Crystal & Symmetry & Method & Remark & Result & measured \\
\hline
hcp Co & P63/mmc & TM & - & electronic DOS in a window of about ±0.2 eV centered on the Fermi energy 0.838 states/eV per atom; spin polarisation near the Fermi level -65.84 %; maximum local spin moment 1.629 μ_B & ordered moment 1.71 μB (powder, for Co) \\
AlNiSc2O6 & R3, rhombohedral & r2SCAN+rVV10 & - & electronic DOS in a window of about ±0.2 eV centered on the Fermi energy 0.406 states/eV per atom; spin polarisation near the Fermi level 100 %; maximum local spin moment 0.979 μ_B & - \\
In2AgAu2Pt & R3m, rhombohedral & MS-B86bl & doubtful: it includes the strain energy of another functional's geometry & formation energy per atom -0.08 eV per atom & - \\
Ba3GeS4 & P4/mmm, tetragonal & HSE & - & calculated direct band gap 1.929 eV; 50th-percentile optical transition energy 5.133 eV & - \\